DFT (PBE) gives the (110) surface of AgNiAl (I4mm) (8.5 Å film) a mean nearest-neighbour (NN) spacing of 2.486 Å, a film thickness t from the outermost nuclear positions of 6.544 Å and a separation of the closest pair of atoms of 2.326 Å.
r2SCAN meta-GGA predicts that tetragonal Pd5CdSe (P4/mmm) has a unit-cell edge length a of 4.033 Å and a cell parameter along the c axis of 7.087 Å. When it is measured, a = 4.006, c = 7.005 Å (powder XRD).
DFT (PBEsol) predicts that hexagonal Cr2SbTe (P-6m2) has a net spin moment of 1.48 μB/atom.
r2SCAN+rVV10 gives the (110) face of cubic NiMg (Pm-3m) (10.6 Å film) a work function φ of 4.16 eV.
revPBE predicts that the (110) face of tetragonal PtNiSi2 (P4mm) (4.6 Å film) has a work function φ of 4.67 eV.
DFT (PBE) predicts that P substituting for S in wurtzite CdS (P63mc) (under +0.75% of biaxial strain in the (0001) plane, 1 in 18) (remark: doubtful) has a net spin magnetisation per cell of 0.250 μ_B and a maximum site-projected spin moment of 0.065 μ_B.
MACE-MPA-0 (machine-learned potential) predicts that the (110) surface of Ti2TaAl3 (Pmmm) (6.9 Å film) has a surface formation energy of 1.67 J/m².
rVV10 predicts that Vac_{S}^{0} (site 2 of 4) in hexagonal ordered W0.75Mo0.25S2 (P-6m2) (48-atom cell, from the pure elements) has an E_f of 3.25 eV.
PET-MAD-S 1.6 (machine-learned potential) gives the (001) face of orthorhombic Ti2WSi6 (C222) (19.4 Å film) a surface formation energy of 1.84 J/m².
PBE0@PBE gives the (10-10) surface of 2H-SiC (P63mc) (8.0 Å film, hydrogen-capped) a CBM depth below vacuum of 1.35 eV.
r2SCAN+rVV10 predicts that the (10-10) face of hcp Ni (P63/mmc) (10.6 Å film) (remark: doubtful: it includes the strain energy of another functional's geometry) has a surface formation energy of 2.48 J/m². Experimentally, Ni (Fm-3m) has a mean surface energy of 2.385 J/m² (high temperature, printed temperature unit doubtful).
DFT (PBEsol) gives the (010) surface of InGaAlAs3 (Imm2) (6.2 Å film) a VBM depth below vacuum of 5.05 eV.